Computed values

PET-OMAD-S (machine-learned potential) predicts that hexagonal close-packed Ti (-1.2% (0001) biaxial strain) has an average volume per atom of 16.5 Å^3/atom. Measurements on unstrained Ti (P63/mmc) find a volume of 17.66 Å³/atom (diffraction).

MACE-MPA-0 (machine-learned potential) gives cubic ZrN (at a pressure of 8 GPa) an average volume per atom of 11.9 Å^3/atom. When ZrN (Fm-3m) at ambient pressure is measured, the volume is 11.99 Å³/atom (diffraction).

GGA-PBE predicts that rock-salt CaO (Fm-3m) has an average volume per atom of 14.1 Å^3/atom. As measured, it has a volume of 13.95 Å³/atom (298 K, diffraction).

r2SCAN+D3(BJ) predicts that rock salt CaTe (at a pressure of 2 GPa) has an average volume per atom of 30.6 Å^3/atom. In experiments on CaTe (Fm-3m) at ambient pressure, the volume is 31.93 Å³/atom (diffraction).